First-principles data

orthorhombic ScMgAl (Imma, no. 74)
functional: AM05
density of states within about 0.2 eV of the Fermi level: 0.969 states/eV per atom

spinel MgV2O4 (Fd-3m), +0.8% uniaxial strain along [001]
functional: HSE06
remark: not the ground state
largest spin moment on one atom: 1.864 μB
lab value: MgV2O4 (Fd-3m): ordered moment = 0.47 μB (for V, the component along c, at a low temperature, by neutron diffraction, on a single crystal)

orthorhombic Sr2Pt2In (Immm, no. 71)
functional: PBEsol
electron-phonon coupling constant λ: 0.345
electrons' mean free path at 300 K: 8.215 nm

Hf4PdCu (P4/mmm)
functional: SevenNet-0 (machine-learned potential)
bulk modulus: 130 GPa